Simulation summary

Compound & Symmetry & Case & Method & C44 [GPa] & Hill-averaged Poisson ratio & Longitudinal wave speed c$_{L}$ in a polycrystal [km/s] & Polycrystalline shear wave velocity [km/s] & Elastic Debye temperature θ$_{D}$ [K] & lab value \\
\hline
YScIn$_{2}$N$_{4}$ & P4mm & - & PET-OMat-S+D3(BJ) (machine-learned potential) & 116.6 & 0.237 & 6.757 & 3.969 & 559.5 & - \\
WAs & I41md & - & PET-OMAD-S (machine-learned potential) & 76.16 & 0.344 & 4.804 & 2.342 & 311.0 & - \\
CaPt5 & P6/mmm & - & PET-OMAD-S (machine-learned potential) & 84.88 & 0.301 & 4.353 & 2.321 & 295.7 & - \\
Ta & Im$\bar{3}$m & - & DFT-PBEsol & 79.43 & 0.347 & 4.238 & 2.050 & 263.3 & C44 82.5 GPa (bcc, 298 K), Poisson's ratio 0.35 (body-centered cubic), longitudinal speed of sound 4240 m/s, or 4.24 km/s (bcc (A2)), transverse speed of sound 2036 m/s (293 K), Debye temperature 240 K (bcc) \\
TiN & Fm$\bar{3}$m & cell parameters taken from HfN & DFT-PBEsol & 135.3 & 0.145 & 7.522 & 4.846 & 705.5 & unstrained TiN (B1, Fm-3m): Debye temperature 636 K (calorimetric, computed per mole of metal atoms only, low-temperature specific heat); unstrained TiN (Fm-3m): longitudinal speed of sound 9.4 km/s (Brillouin scattering), transverse speed of sound 5.72 km/s (Brillouin scattering); unstrained TiN (cubic, Fm-3m): C44 163 GPa, Poisson's ratio 0.19 \\
ZrNbCN & P3m1 & - & SevenNet-l3i5 (machine-learned potential) & 142.4 & 0.287 & 7.984 & 4.365 & 633.9 & - \\
CaCo$_{2}$Ge$_{2}$ & I4/mmm & - & PET-OMAD-S (machine-learned potential) & 67.05 & 0.251 & 5.411 & 3.121 & 412.9 & - \\
face-centered cubic Pd & - & under 8 GPa & DFT-PBEsol & 90.74 & 0.383 & 5.117 & 2.229 & 310.7 & Pd (Fm-3m) at ambient pressure: Poisson's ratio 0.39 (polycrystal, 295 K), longitudinal speed of sound 4.68 km/s, Debye temperature 275 K (from elastic constants, elastic constants extrapolated to 0 K); Pd (cubic, Fm-3m) at ambient pressure: C44 71.73 GPa (single crystal, 300 K); Pd (fcc, Fm-3m) at ambient pressure: transverse speed of sound 1900 m/s \\
ordered Ta$_{0.5}$Nb$_{0.5}$C & P$\bar{3}$m1 & - & SevenNet-0 (machine-learned potential) & 115.0 & 0.284 & 6.344 & 3.487 & 507.0 & - \\
KNbO$_{2}$ & P6$_{3}$/mmc & - & PET-OMAD-S (machine-learned potential) & 67.31 & 0.244 & 6.889 & 4.009 & 571.7 & - \\
TiCoAg$_{2}$ & P4mm & - & PET-OMat-S (machine-learned potential) & 50.63 & 0.350 & 4.243 & 2.037 & 271.7 & - \\
AlB2-type VB$_{2}$ & - & - & PET-OMAD-S (machine-learned potential) & 234.8 & 0.176 & 10.65 & 6.683 & 1111 & Debye temperature 810 K (calorimetric, low temperature, acoustic modes only convention, low-temperature heat capacity) \\